Simulation summary

rock-salt zirconium carbide (Fm-3m) by r2SCAN, at 300 K with vibrations -> mean atomic volume 13.2 Å^3/atom [observed: volume 12.98 Å³/atom (298 K, diffraction)]
PbAlO(BO3) (Pnma) by AM05 -> mean atomic volume 11.8 Å^3/atom [observed: volume 11.33 Å³/atom (diffraction)]
delafossite CuInO2 (R-3m) by RPBE -> mean atomic volume 14.7 Å^3/atom [observed: volume 13.60 Å³/atom (diffraction)]
CeRhIn5 (P4/mmm) by revPBE+D3 -> mean atomic volume 22.9 Å^3/atom